When wolframite-type nickel molybdate (-1.2% uniaxial strain along [100]) is calculated with PET-OMat-S (machine-learned potential) (remark: not the ground state; without LO-TO splitting), the top zone-centre optical mode is 808 cm-1. Experiment gives unstrained NiMoO4 (P2/c) a highest zone-centre phonon of 852 cm⁻¹ (polycrystal, 295 K, Raman spectroscopy).
When Sc2HfO4 in Cmmm is calculated with SevenNet-0 (machine-learned potential) (remark: without LO-TO splitting), the top zone-centre optical mode is 447 cm-1.
When TiGe3 in I4/mmm is calculated with PET-OMAD-S (machine-learned potential) (remark: without LO-TO splitting), the top zone-centre optical mode is 223 cm-1.
When CoNi3Pd2 in P2/m is calculated with GGA-PBEsol (remark: without LO-TO splitting), the top zone-centre optical mode is 277 cm-1.
When In2SbSe in P4/mmm is calculated with HSE (remark: without LO-TO splitting), the top zone-centre optical mode is 153 cm-1.
We ran GGA-PBEsol on SrAgIn2Sn in I4mm (remark: without LO-TO splitting) and found that its top zone-centre optical mode is 176 cm-1.
When ZrSb2O6F2 in P-3m1 is calculated with vdW-DF-cx (remark: without LO-TO splitting), the top zone-centre optical mode is 859 cm-1.
When Sc2MnRu2Sn in P-3m1 is calculated with HSE (remark: without LO-TO splitting), the top zone-centre optical mode is 272 cm-1.